Simulation summary

We ran PBEsol on rutile germania (P4<sub>2</sub>/mnm) (+4.5% shear, axes [001] and [100]) (remark: without LO-TO splitting) and found that its highest zone-center phonon is 819 cm-1. Measurements on unstrained GeO2 (rutile, P42/mnm) find a highest zone-centre phonon of 870 cm⁻¹ (single crystal, nonpolarized backscattering Raman).
We ran rVV10 on W2S3Te (P3m1) (remark: without LO-TO splitting) and found that its highest zone-center phonon is 400 cm-1.
We ran r2SCAN on tetragonal AgNb<sub>8</sub> (I4/mmm) (ε<sub>biax</sub> = +0.5% in the (001) plane) (remark: without LO-TO splitting) and found that its highest zone-center phonon is 224 cm-1.
We ran r2SCAN on orthorhombic CuNi<sub>2</sub>Y<sub>2</sub> (Immm) (remark: without LO-TO splitting) and found that its highest zone-center phonon is 205 cm-1.